Calculated properties

1. xenotime TbPO4: r²SCAN0 volume 11.9 Å³/atom [experimental value: volume = 12.19 Å³/atom (diffraction)]
2. Na2In2SiS6 [Cc, #9]: revTPSS volume 25.6 Å³/atom [experimental value: volume = 24.43 Å³/atom (293 K, diffraction)]
3. GdVO4 [I41/amd]: BEEF-vdW volume 14.3 Å³/atom [experimental value: volume = 13.86 Å³/atom (293 K, diffraction)]
4. K2FeGe3Se8 [P21, #4]: r²SCANh volume 29.8 Å³/atom [experimental value: volume = 28.22 Å³/atom (153 K, diffraction)]
5. AgGaTe2 [I-42d]: r²SCAN+D4 volume 30.3 Å³/atom [experimental value: volume = 29.51 Å³/atom (diffraction)]
6. α-BiB3O6 [C2, #5]: r²SCAN+D4 volume 11.0 Å³/atom [experimental value: volume = 11.13 Å³/atom (diffraction)]
7. Th3P4-type Nd3Te4: MS2 volume 29.8 Å³/atom [experimental value: volume = 29.95 Å³/atom (diffraction)]
8. PbCrO4 [P21/c]: MS2 volume 14.6 Å³/atom [experimental value: volume = 14.67 Å³/atom (diffraction)]
9. B2 RuGa: vdW-DF2 volume 15.1 Å³/atom [experimental value: volume = 13.64 Å³/atom (diffraction)]
10. ScNi2 [Fd-3m]: RPBE volume 14.2 Å³/atom [experimental value: volume = 13.72 Å³/atom (diffraction)]
11. Os [P63/mmc]: OFR2 volume 13.9 Å³/atom [experimental value: volume = 13.98 Å³/atom (diffraction)]
12. rhombohedral Ni3S2: B3LYP volume 13.9 Å³/atom [experimental value: volume = 13.60 Å³/atom (diffraction)]
13. B2 TiNi: HSE06 hybrid DFT volume 13.8 Å³/atom [experimental value: TiNi (P21/m): volume = 13.68 Å³/atom (diffraction)]
14. Ni2P [P-62m]: PET-OMat (a learned potential that was trained on PBE), at its own relaxed structure and not DFT's volume 11.1 Å³/atom [experimental value: volume = 11.17 Å³/atom (diffraction)]
15. pyrite-type MnSe2 [Pa-3, #205]: r²SCAN+rVV10 volume 21.5 Å³/atom [experimental value: volume = 22.02 Å³/atom (diffraction)]
16. CaF2 [Fm-3m]: HSE06+D3 volume 13.2 Å³/atom [experimental value: volume = 13.59 Å³/atom (298 K, diffraction)]
17. Cs2AgVS4 [Fddd]: PBE0 volume 32.2 Å³/atom [experimental value: volume = 30.87 Å³/atom (diffraction)]
18. YNiC2 [Amm2]: vdW-DF3-opt2 volume 12.0 Å³/atom
19. KAg2PS4 [I-42m]: vdW-DF2 volume 25.0 Å³/atom [experimental value: volume = 22.56 Å³/atom (diffraction)]
20. PbFeO(BO3) [Pnma]: RPBE volume 14.1 Å³/atom [experimental value: volume = 12.39 Å³/atom (293 K, diffraction)]
21. GaAs: r²SCAN+D3 volume 22.4 Å³/atom [experimental value: volume = 22.59 Å³/atom (diffraction)]
22. PrPt [Pnma]: DFT (PBE) volume 25.0 Å³/atom
23. V2CAs MAX phase: rev-vdW-DF2 volume 11.8 Å³/atom
24. spinel NiCr2O4 [Fd-3m, #227]: r2SCAN meta-GGA volume 10.2 Å³/atom [experimental value: volume = 10.24 Å³/atom (302 K, diffraction)]